crystal & symmetry & experiment & functional & bulk modulus [GPa] \\
\hline
tetragonal SnAlAgSe4 & I-4, No. 82 & - & r2SCAN & 30 \\
tetragonal MgCaRb2F6 & P4/mbm, No. 127 & - & r2SCAN & 60 \\
tetragonal Ru3Ta2Mg2 & I4/mmm, No. 139 & - & r2SCAN & 129 \\
rhombohedral ErOF & R-3m, No. 166 & - & r2SCAN & 160 \\
rhombohedral Zr8Y7N16 & R-3m, No. 166 & - & PBEsol & 205 \\
wurtzite AlP & P63mc & AlP (F-43m): bulk modulus = 95 GPa & r2SCAN+rVV10 & 92 \\
Ni9Si & Cmmm & - & r2SCAN & 222 \\
tetragonal Sr2BaGe4Se & I4/mcm, No. 140 & - & r2SCAN+rVV10 & 41 \\
orthorhombic AcCs2F5 & Pnma, No. 62 & - & r2SCAN & 30 \\
orthorhombic Nb2HfBa2Cs2O10 & Fmm2, No. 42 & - & r2SCAN & 65 \\
tetragonal AlBe2AgS4 & I-4, No. 82 & - & r2SCAN & 85 \\
triclinic MoCr5Sc4O24 & P1, No. 1 & - & r2SCAN+rVV10 & 32 \\
B3AsP2 & Cmc21 & - & r2SCAN+rVV10 & 162 \\
monoclinic Y2Si2O7 & C2/c, No. 15 & Y2Si2O7 (γ, P21/c): bulk modulus = 112 GPa (ceramic) & r2SCAN+rVV10 & 125 \\
cubic SrBa3O4 & Pm-3m, No. 221 & - & r2SCAN & 79 \\
Y2HfN2Se2 & I41/acd & - & r2SCAN & 95 \\
tetragonal Co2Mg3F12 & P-42_1m, No. 113 & - & r2SCAN & 76 \\
tetragonal Pb3AgMg4 & P4/mmm, No. 123 & - & r2SCAN & 47 \\
tetragonal ReCuO4 & I-4, No. 82 & ReCuO4 (I41cd): bulk modulus = 26 GPa (295 K, synchrotron X-ray diffraction in a diamond anvil cell with helium) & r2SCAN+U+rVV10 & 14 \\
cubic TiGe & Fm-3m, No. 225 & - & r2SCAN & 117 \\
MgAlBO4 & P21/m & - & r2SCAN & 186 \\
monoclinic Pt7Y16Ge8 & Pm, No. 6 & - & PBEsol & 90 \\
orthorhombic Ti3Cs4Cl10 & Cmce, No. 64 & - & r2SCAN+U & 18 \\
rhombohedral WTaCsN4 & R-3m, No. 166 & - & r2SCAN+rVV10 & 50 \\